First-principles data

DFT-LDA run on GaAlO3 (No. 148) finished: calculated smallest valence-to-conduction band gap at the same k-point = 3.860 eV [observed: GaAlO3 (alloy, R-3c): band gap = 6.45 eV (film, XPS energy-loss onset)]
DFT-LDA run on ordered Si0.5Sn0.5(0001) (No. 166), H-terminated 13.7 Å slab finished: calculated smallest valence-to-conduction band gap at the same k-point = 0.541 eV
DFT (PBE) run on In3NPAs (P3m1), (11-20) surface, 8.0 Å film finished: calculated smallest valence-to-conduction band gap at the same k-point = 0.738 eV
HSE06 hybrid DFT run on lanthanum copper oxyselenide (No. 129) finished: calculated smallest valence-to-conduction band gap at the same k-point = 2.719 eV [observed: band gap = 2.8 eV (powder, diffuse reflectance absorption edge)]
HSE06@PBE run on Sn5ZnO6 (No. 6), 2D sheet, layer number N = 1 finished: calculated smallest valence-to-conduction band gap at the same k-point = 3.481 eV
DFT (PBE) run on ordered Sc0.5In0.5N(010) (No. 12), film thickness 6.5 Å finished: calculated smallest valence-to-conduction band gap at the same k-point = 0.364 eV
r2SCAN+rVV10 run on GaAl2Sb3(11-20) (No. 156), film thickness 10.9 Å finished: calculated smallest valence-to-conduction band gap at the same k-point = 1.093 eV
DFT (PBEsol) run on lithium calcium aluminum fluoride(11-20) (No. 149), film thickness 5.0 Å finished: calculated smallest valence-to-conduction band gap at the same k-point = 6.233 eV [observed: bulk LiCaAlF6 (P-31c): band gap = 12.65 eV (single crystal, synchrotron VUV reflection and luminescence excitation spectra)]
HSE06@PBE run on K2NiF4-type barium orthostannate finished: calculated smallest valence-to-conduction band gap at the same k-point = 4.673 eV
HSE06@PBE run on ferroelectric lithium tantalate(11-20) (No. 161), film thickness 10.4 Å finished: calculated smallest valence-to-conduction band gap at the same k-point = 5.279 eV [observed: bulk LiTaO3 (R3c): smallest direct gap = 4.9 eV (298 K)]
PBE0@PBE run on 3C-silicon carbide finished: calculated smallest valence-to-conduction band gap at the same k-point = 6.393 eV [observed: smallest direct gap = 5.8 eV (3C, X5v-X1c critical point transition, assigned with band calculation, reflectivity)]
r2SCAN meta-GGA run on ordered In0.8Al0.2P(11-20) (No. 160), film thickness 8.3 Å finished: calculated smallest valence-to-conduction band gap at the same k-point = 1.756 eV [observed: In0.8Al0.2P (P63mc): band gap = 1.8 eV (nanostructure, 300 K, broad cathodoluminescence peak assigned to the shell)]